r²SCAN+U run on Li2NiMnO4 (P2) finished: V/N = 8 Å^3/atom
r2SCAN meta-GGA run on PdSO4 (Im-3m) finished: net magnetic moment μ = 0.0 μB/atom
HSEsol run on Cs2CuAuBr6 (I4/mmm) finished: ΔHf = -1.0 eV per atom
GGA-PBE run on LuOs3B2 (Imma), no spin finished: ρ = 15.96 g cm⁻³, cohesive energy Ec = 7.30 eV per atom, density of states at the Fermi energy = 0.51 per eV per atom
r2SCAN meta-GGA run on Cs2ZrF6 (P-3m1) finished: ρ = 4.43 g cm⁻³, energy above the lowest-energy combination of other phases = -52 meV per atom, cohesive energy Ec = 5.06 eV per atom
r2SCAN meta-GGA run on CsCo2ClF5 (Cc) finished: V/N = 17 Å^3/atom
r²SCAN+U run on AcTiO3 (R-3m) finished: ΔHf = -3.5 eV per atom
r²SCAN+rVV10 run on Gd2AsCl2 (P-3m1) finished: ρ = 5.83 g cm⁻³, energy above the lowest-energy combination of other phases = -30 meV per atom, cohesive energy Ec = 5.04 eV per atom, density of states at the Fermi energy = 0.30 per eV per atom
r²SCAN+U run on MnHPO4 (C2/c) finished: largest site-resolved magnetic moment = 4.30 Bohr magnetons, Js = 0.00 T, magnetic energy difference ΔE = E_other − EFM (lowest-energy other order) = -5 meV per magnetic atom
the Bethe-Salpeter equation (on r²SCAN's bands) run on Al3BO6 (P2_1) finished: lowest singlet exciton binding energy from the Bethe–Salpeter equation = 0.629 eV, E(first bright exciton) − E(S1) = 0.000 meV, total oscillator strength density of the lowest-lying bright exciton = 0.90 per nm³, first bright exciton's oscillator strength in its most strongly absorbed polarisation = 2.7 per nm³, exciton singlet–triplet splitting = 74.1 meV
r²SCAN+rVV10 run on Ba2ScAlTe5 (Cmc2_1) finished: net magnetic moment μ = 0.0 μB/atom
r2SCAN meta-GGA run on BaHgIn (P6_3/mmc) finished: ΔHf = -0.6 eV per atom
r²SCAN+rVV10 run on TlLu2CuS4 (R3m) finished: V/N = 22 Å^3/atom
r2SCAN meta-GGA run on GdVWO6 (P2_1) finished: V/N = 12 Å^3/atom
r2SCAN meta-GGA run on CsBi(SO4)2 (P-3) finished: V/N = 17 Å^3/atom
r²SCAN+rVV10 run on Tl6Ca2O5 (C2/m) finished: V/N = 20 Å^3/atom
rev-vdW-DF2 run on LuOCl (Pmmn) finished: net magnetic moment μ = 0.0 μB/atom
GGA-PBE run on AgInS2 (F-43m) finished: V/N = 64 Å^3/atom; vs measured: AgInS2 (R-3m): volume 19.76 Å³/atom (diffraction)
r2SCAN meta-GGA run on tetragonal MnCuAs (P4/nmm) finished: ρ = 7.09 g cm⁻³, energy above the lowest-energy combination of other phases = 54 meV per atom, cohesive energy Ec = 3.57 eV per atom, density of states at the Fermi energy = 0.13 per eV per atom
r2SCAN meta-GGA run on CaPb2IrO6 (P21/c) finished: ρ = 8.84 g cm⁻³, energy above the lowest-energy combination of other phases = 34 meV per atom, cohesive energy Ec = 4.71 eV per atom, density of states at the Fermi energy = 0.04 per eV per atom
r²SCAN+U run on NiAl(BO3)2 (P-1) finished: K0 = 188 GPa
r²SCAN+U run on Ba3FeSbO7 (I4mm) finished: net magnetic moment μ = 0.0 μB/atom
PBEsol, harmonic run on KZnAs (P6_3/mmc), element: K finished: DFT-PBEsol per-axis ⟨u²⟩^(1/2) of K at T = 298 K = 0.141 angstrom
GGA-PBE run on LiB6 (Pm-3m) finished: K0 = 135 GPa